Benchmark for BaEr2Te4 (Pnma)

Volume: calculated: r2SCAN+rVV10 34.54 Å³/atom | lab: 34.43 Å³/atom (diffraction)